First-principles data

When NbMoN (P3m1) is calculated with r²SCAN+D3(BJ)-ATM+SOC, the density of states within about 0.2 eV of the Fermi energy is 0.605 states/eV per atom and the ⟨v_F⟩ is 5.637 10⁵ m/s.
We ran MACE-MPA-0 (machine-learned potential) on T′-CuPr2O4 (I4/mmm) ((001) in-plane biaxial strain of +0.5%) and found that its atomic volume is 14.3 A^3/atom. In experiments on unstrained CuPr2O4 (I4/mmm), the volume is 13.69 Å³/atom (diffraction).
When ZnV8Li3O16 (P-4m2) is calculated with PBE+U, the largest atomic spin magnetic moment is 1.650 μ_B.
We ran PBEsol on Fe2BaS3 (Cmcm) (under +3% shear between [100] and [001]) and found that its density of states within about 0.4 eV of the Fermi energy is 0.607 states/eV per atom, its E_strain is 2.384 meV/atom and its shear stress σ_s is 1.343 GPa.
When VTi2HfS8 (Pmmm) ((100) in-plane biaxial strain of +2%) is calculated with HSE06, the largest atomic spin magnetic moment is 1.523 μ_B.
When Ti2N2ClBr (Pmm2) is calculated with PBE+D3(BJ) (remark: doubtful), the CBM effective mass is 0.32 m_e.
When cubic perovskite SnKI3 (Pm-3m) (P = 2 GPa) is calculated with r2SCAN (remark: doubtful: the k-mesh, or the interpolation on it, may be too coarse), the lowest q = 0 optical phonon frequency ν_opt (minus sign if imaginary) is -39.09 1/cm.
When delta-SnAu is calculated with RPBE, the atomic volume is 24.6 A^3/atom. In the lab, SnAu (P63/mmc) shows a volume of 22.35 Å³/atom (diffraction).